Simulation summary

When InGeSe3 [P-31m] is calculated with vdW-DF3-opt2, the average volume per atom is 25.6 Å³ per atom.

When MoSnO2 [P3m1] is calculated with rev-vdW-DF2, the average volume per atom is 13.5 Å³ per atom.

When Ca7Pt24SbO48 [Cmmm] (no spin) is calculated with r2SCAN meta-GGA, the average volume per atom is 12.0 Å³ per atom.

When TaNpO4 [P2/c] is calculated with r2SCAN meta-GGA, the average volume per atom is 13.3 Å³ per atom.

When TaZr3Se8 [R-3m] is calculated with r2SCAN meta-GGA, the average volume per atom is 26.4 Å³ per atom.

We ran r2SCAN meta-GGA on Ti3Ni5 [P4/mmm] and found that its average volume per atom is 12.4 Å³ per atom.

When Pd3Cu [R-3m] is calculated with r2SCAN meta-GGA, the average volume per atom is 14.2 Å³ per atom.

We ran HSE06 hybrid DFT on Cu2BaGeS4 [P3121] and found that its average volume per atom is 21.9 Å³ per atom. Measurements on Cu2BaGeS4 (P31) find a volume of 21.65 Å³/atom (diffraction).

We ran r2SCAN meta-GGA on FeB-type zirconium monogermanide and found that its average volume per atom is 18.8 Å³ per atom.

We ran HSE06 hybrid DFT on BiSc3B4O12 [R32] and found that its average volume per atom is 11.0 Å³ per atom.

When Li3TcN3 [P21/c] is calculated with r2SCAN meta-GGA, the average volume per atom is 11.4 Å³ per atom.

When InCaN [P4/nmm] is calculated with r2SCAN meta-GGA, the average volume per atom is 18.3 Å³ per atom.